Simulation summary

Ni2PCl (P-4m2) by PET-OMat-S (machine-learned potential) → lowest q = 0 optical phonon frequency ν_opt (minus sign if imaginary) 111.7 1/cm
LuCr3Fe4O12 (C2/m) by DFT (r2SCAN) → maximum local spin moment 4.030 μB
Cd1 Ga2 Ge1 N4 (No. 82) by HSE06@PBE → computed minimum direct energy gap 2.072 eV
emplectite (CuBiS2) by DFT (PBEsol) → V/N 21.2 A^3/atom [measured: volume 21.85 Å³/atom (diffraction)]
Ag1 Cd1 (No. 221), lattice parameters set to MgAg values by DFT (PBE) → elastic stiffness c44 55.97 GPa, Poisson's ratio (Hill) 0.393
Mg1 Pb2 Se2 Te1 (No. 164), uniaxial strain ε = +1.6% along [0001] by DFT (LDA) (remark: doubtful: the gap is so narrow that the bands may be inverted) → CBM effective mass 0.20 mₑ
Fe2 Si2 Y1 (No. 139), lattice parameters set to Fe2ZrSi2 values by DFT (PBEsol) → ρλ along the c-axis 7.209 10⁻¹⁶ Ω m²
TiHfCO (R3m) by TPSS → DOS within ~0.2 eV of EF 0.344 states/eV per atom, mean Fermi velocity ⟨vF⟩ 5.483 10⁵ m/s
Ge2Ga2Te5 (P-3m1), -2.4% biaxial strain in the (0001) plane by rev-vdW-DF2 (remark: doubtful) → DOS within ~0.2 eV of EF 0.428 states/eV per atom, elastic strain energy 8.182 meV/atom
Ag3 Bi2 In3 (No. 6) by DFT (r2SCAN) → V/N 24.8 A^3/atom
WO3 (tungstic oxide) (No. 221) by DFT (LDA) (remark: doubtful) → V/N 13.3 A^3/atom [measured: WO3 (P21/c): volume 13.22 Å³/atom (diffraction)]
delta-niobium mononitride, external pressure of 5 GPa by rev-vdW-DF2 (remark: doubtful) → DOS within ~0.2 eV of EF 0.448 states/eV per atom